DFT results

W2Ta2C3 [C2/m] by r2SCAN-L -> density of states within about 0.2 eV of the Fermi level 0.319 states/eV per atom
monoclinic NbS [Cm] by r2SCAN+rVV10 -> volume 16.6 Å³ per atom [measured: NbS (P-6m2): volume 15.55 Å³/atom (diffraction)]
trigonal NaInSe2 [P-3m1], (0001) in-plane biaxial strain of -3% by r2SCAN -> lowest optical phonon at the zone centre (negative if imaginary) 110.0 cm⁻¹, mean electronic relative permittivity 6.492, long-wavelength refractive index (mean over directions) 2.548
trigonal Bi2STeCl2 [P3m1] by r2SCAN+D3(BJ) -> hole mass (harmonic mean over directions) 1.542 m_e